First-principles data

Within G0W0 from r²SCAN, rhombohedral BiSb3Te6 (R-3m) is found to have a bandgap calculated with G0W0 of 0.62 eV. In the lab, BiSb3Te6 (alloy, R-3m) shows a band gap of 0.17 eV (FTIR absorption edge).
Within G0W0 from r²SCAN, cubic Cs6SiTeF8 (Fm-3m) is found to have a bandgap calculated with G0W0 of 4.89 eV.
monoclinic HgZn(SH)SCl (P2_1/m) was studied in G0W0 from r²SCAN, where its bandgap calculated with G0W0 equals 3.09 eV.
monoclinic Tl2HgCdInTa3O14 (C2/c) was studied in G0W0 from r²SCAN, where its bandgap calculated with G0W0 equals 2.37 eV.
tetragonal HgBeSe2 (I-42d) was studied in G0W0 from r²SCAN, where its bandgap calculated with G0W0 equals 2.13 eV.
Zn9O8(OH)F (Pm) was studied in G0W0 from r²SCAN, where its bandgap calculated with G0W0 equals 3.10 eV.
monoclinic Ba3Sr(O2)4 (C2/m) was studied in G0W0 from r²SCAN, where its bandgap calculated with G0W0 equals 4.94 eV.
Within G0W0 from r²SCAN, triclinic HfZr3O8 (P-1) is found to have a bandgap calculated with G0W0 of 5.69 eV.
Within G0W0 from r²SCAN, tetragonal GaN (P4/nmm) is found to have a bandgap calculated with G0W0 of 2.24 eV. In the lab, GaN (P63mc) shows a band gap of 3.34 eV.
Within G0W0 from r²SCAN, monazite-type TbPO4 (remark: 4f levels left out) is found to have a bandgap calculated with G0W0 of 9.28 eV.
Si2Se3S (I212121) was studied in G0W0 from r²SCAN, where its bandgap calculated with G0W0 equals 3.15 eV.
Within G0W0 from r²SCAN, orthorhombic RbClO4 (Pnma) is found to have a bandgap calculated with G0W0 of 10.14 eV.
rhombohedral Ge2TeSe (R-3m) was studied in G0W0 from r²SCAN, where its bandgap calculated with G0W0 equals 0.47 eV.
rhombohedral Sr3(AsO4)2 (R-3m) was studied in G0W0 from r²SCAN, where its bandgap calculated with G0W0 equals 7.39 eV.
V2W3O14 (P1) was studied in G0W0 from r²SCAN, where its bandgap calculated with G0W0 equals 3.05 eV.
Within G0W0 from r²SCAN, tetragonal Ge9Se16F4 (I-4) is found to have a bandgap calculated with G0W0 of 2.96 eV.
monoclinic Cs3BS3 (P2_1/c) was studied in G0W0 from r²SCAN, where its bandgap calculated with G0W0 equals 4.61 eV.
Within G0W0 from r²SCAN, orthorhombic Sr3Hf2O7 (Ccce) is found to have a bandgap calculated with G0W0 of 6.32 eV.
Within G0W0 from r²SCAN, InAsO4 (Pnma) is found to have a bandgap calculated with G0W0 of 4.86 eV.
Within G0W0 from r²SCAN, monoclinic Ag2Nb3O7F3 (P2_1) is found to have a bandgap calculated with G0W0 of 3.25 eV.
cubic Cs4AuI3 (Im-3m) (against: Si) was studied in G0W0 from r²SCAN, where its bandgap calculated with G0W0 equals 5.09 eV.
tetragonal MgCdSe2 (P-4m2) was studied in G0W0 from r²SCAN, where its bandgap calculated with G0W0 equals 3.08 eV.
TiSnMoO7 (P21/c) was studied in G0W0 from r²SCAN, where its bandgap calculated with G0W0 equals 3.02 eV.
triclinic Na3Li(SO4)2 (P-1) was studied in G0W0 from r²SCAN, where its bandgap calculated with G0W0 equals 9.51 eV.